Calculated properties

r2SCAN+rVV10 predicts that zirconium trichloride (space group No. 12) has a density of 3.22 g/cm³, an energy above competing phases of 3 meV/atom and a cohesive energy of 4.59 eV/atom. Experimentally, ZrCl3 (phase not stated) has a density of 3.05 g/cm³. DFT-r2SCAN predicts that LuY2Ni3Pb3 (space group No. 38) has an energy of formation of -0.47 eV per atom. DFT-r2SCAN predicts that LiCuF4 (space group No. 18) has a net moment of 0.00 μB per atom. DFT-r2SCAN predicts that CsKSrWO5 (space group No. 129) has a net moment of 0.00 μB per atom. derived from the RPA on formation and cohesion (on PBEsol's orbitals) gives CaBi2 (space group No. 65) a formation energy per Ca atom by the RPA of -1.63 eV. r2SCAN+U gives V4OF6 (space group P4/mmm) a largest atomic moment of 2.14 μB, a magnetisation of 0.00 T and a lead of parallel spins over the best other order of -189.3 meV per magnetic atom. DFT-r2SCAN predicts that LiYSF2 (space group No. 38) has a density of 3.93 g/cm³, an energy above competing phases of 49 meV/atom and a cohesive energy of 5.32 eV/atom. DFT-PBE predicts that EuMgS2 (space group No. 166) has a net moment of 1.75 μB per atom. r2SCAN+rVV10 gives Fe2SeS (space group P4mm) a computed least direct gap of 0.70 eV. r2SCAN+rVV10 gives CsBaBi (space group No. 216) a density of 4.92 g/cm³, an energy above competing phases of 166 meV/atom and a cohesive energy of 2.62 eV/atom. r2SCAN+rVV10 gives Ba3P14 (space group No. 5) a volume of 27.7 Å³ per atom. Measurements on Ba3P14 (P21/c) find a volume of 24.94 Å³/atom (diffraction). r2SCAN+U+rVV10 predicts that molybdenum pentachloride (space group No. 52) has a volume of 24.7 Å³ per atom. In experiments on MoCl5 (C2/m), the volume is 25.90 Å³/atom (diffraction). DFT-HSE06 predicts that La2SnSe3 (space group No. 115) has an energy of formation of -1.79 eV per atom. DFT-r2SCAN predicts that V4Ir2CN (space group No. 164) has a density of 11.29 g/cm³, an energy above competing phases of 25 meV/atom, a cohesive energy of 6.45 eV/atom and a states at Fermi level of 0.52 per eV per atom. DFT-HSE06 gives Cs2As3 (space group No. 167) a computed band gap of 1.16 eV. DFT-r2SCAN predicts that Na2Fe(SO4)2 (space group No. 15) has a density of 3.12 g/cm³, an energy above competing phases of 33 meV/atom and a cohesive energy of 4.46 eV/atom. DFT-r2SCAN gives Al2B2P2O11 (space group C2) a computed least direct gap of 6.18 eV. a test of r2SCAN+rVV10's magnetic order (no splitting calculated) predicts that VP2S6 (space group No. 43) has a mean altermagnetic splitting in HSE06 of 0.000 eV. PBE linear response predicts that Co5Pt (space group R32) (transition: Curie) has a Curie-Weiss temperature by linear response of 1859 K and a magnon bandwidth by linear response of 764 meV. r2SCAN+D4 gives PH2Cl (space group No. 19) an energy of formation of -0.28 eV per atom. r2SCAN, of the electrons alone predicts that Be2(SO4)F2 (space group No. 5) has a refractive index of 1.497 and a birefringence of 0.027. DFT-r2SCAN predicts that RuBe3 (space group Pm-3m) has a net moment of 0.00 μB per atom. r2SCAN+U+rVV10 gives Cs3Mn2F9 (space group C2) a density of 4.67 g/cm³ and an energy above competing phases of 39 meV/atom. PBEsol+U+V gives Mn2CrF6 (space group No. 136) (element: Cr) a mean U by linear response of 6.60 eV, a mean V to the ligands by linear response of 1.29 eV and a d share of the valence-band top by PBEsol+U+V of 71 %. r2SCAN+rVV10 predicts that K5As4 (space group C2/m) has a density of 2.91 g/cm³, an energy above competing phases of -13 meV/atom, a cohesive energy of 2.46 eV/atom and a states at Fermi level of 0.20 per eV per atom. DFT-r2SCAN gives Fe4RuRh3 (space group No. 229) a net moment of 2.28 μB per atom. r2SCAN+U gives CoMnF4 (space group Cmmm) a net moment of 0.33 μB per atom. r2SCAN+U predicts that Li2Fe3MoO6 (space group No. 8) has a computed band gap of 1.23 eV. DFT-r2SCAN predicts that Sc2W3Ir3 (space group No. 123) has a density of 15.46 g/cm³, an energy above competing phases of 174 meV/atom, a cohesive energy of 7.13 eV/atom and a states at Fermi level of 0.31 per eV per atom. DFT-r2SCAN predicts that LaSc(BO3)2 (space group No. 148) has a density of 4.24 g/cm³ and a cohesive energy of 7.03 eV/atom. DFT-PBE gives Pr3O3I2Cl (space group No. 12) a density of 4.87 g/cm³ and an energy above competing phases of 10 meV/atom. r2SCAN+D4 gives Si3H3OBr7·H2O (space group No. 1) a volume of 23.5 Å³ per atom.